crystal	space group	method	optical dielectric constant ε_∞ calculated with HSE06	expt.
SrZn(CN2)2	Pnma, no. 62	HSE06, on the structure from r2SCAN+rVV10	3.24	-
α-Bi2O2(SeO3)	Aem2, no. 39	HSE06, on the structure from r2SCAN+rVV10	4.53	-
bismuth niobate	C2/c, no. 15	HSE06, on the structure from r2SCAN+rVV10	5.78	-
rutile tin dioxide	-	HSE06, on the structure from r2SCAN	3.92	electronic permittivity 4.05 (average over crystal directions)